DFT results

LDA predicts that STe2Zn3 (space group Imm2) has a calculated smallest valence-to-conduction band gap at the same k-point of 0.895 eV. LDA gives HfO3Sr (space group Cmcm) (-1% biaxial strain in the (001) plane) a calculated smallest valence-to-conduction band gap at the same k-point of 3.778 eV. When HfO3Sr (Pnma) is measured, the band gap is 6.1 eV (film, spectroscopic ellipsometry).